| Crystal | Symmetry | Case | Method | Result | measured |
|---|---|---|---|---|---|
| SbAs3Se6 | P2_1/m | -0.8% axial strain in the [100] direction | HSE06+D3 | lattice constant a 11.49 Å; lattice constant b 3.789 Å; lattice constant c 12.15 Å; density 5.382 g/cm³; mean distance to the nearest neighbour 2.499 Å; shortest distance from Sb to its first shell of neighbours 2.652 Å | - |
| Hg3MgS2Se2 | R3m | (0001) plane strained biaxially by +1% | r²SCAN | lattice constant a 4.295 Å; lattice constant c 40.95 Å; density 6.457 g/cm³; mean distance to the nearest neighbour 2.571 Å; shortest distance from Hg to its first shell of neighbours 2.582 Å; longest distance from Hg to its first shell of neighbours 2.693 Å | - |
| double perovskite TaLa2LiO6 | - | pressure: 12 GPa | HSE | lattice constant a 5.493 Å; lattice constant b 5.523 Å; lattice constant c 9.481 Å; density 7.936 g/cm³; mean distance to the nearest neighbour 2.043 Å; shortest distance from Ta to its first shell of neighbours 1.955 Å | TaLa2LiO6 (P21/c): a = 5.621, b = 5.776 Å (powder X-ray diffraction, on the paper's own axes) |
| Pd4TiHf2P4 | Pm | -1.5% axial strain in the [001] direction | r²SCAN | lattice constant a 6.396 Å; lattice constant b 3.765 Å; lattice constant c 7.313 Å; density 9.001 g/cm³; mean distance to the nearest neighbour 2.433 Å; shortest distance from Ti to its first shell of neighbours 2.441 Å | - |
| TiHfGe2O8 | I-4 | (001) plane strained biaxially by -0.8% | r²SCAN | lattice constant a 4.740 Å; lattice constant c 10.46 Å; density 7.061 g/cm³; mean distance to the nearest neighbour 1.816 Å; shortest distance from Hf to its first shell of neighbours 2.073 Å; longest distance from Hf to its first shell of neighbours 2.264 Å | - |
| Ga2Ge2Te7 | C2/m | - | GGA-PBEsol | lattice constant a 8.013 Å; lattice constant b 14.01 Å; lattice constant c 7.156 Å; density 4.922 g/cm³; mean distance to the nearest neighbour 2.654 Å; β of the conventional cell 98.45 ° | - |
| Co2Au2TeO6 | C2/m | - | r²SCAN | lattice constant a 5.347 Å; lattice constant b 9.278 Å; lattice constant c 6.336 Å; density 8.004 g/cm³; mean distance to the nearest neighbour 1.987 Å; β of the conventional cell 103.9 ° | - |
| Mo5Ti2 | C2/m | - | r²SCAN | lattice constant a 10.04 Å; lattice constant b 3.145 Å; lattice constant c 7.006 Å; density 8.721 g/cm³; mean distance to the nearest neighbour 2.688 Å; β of the conventional cell 97.87 ° | - |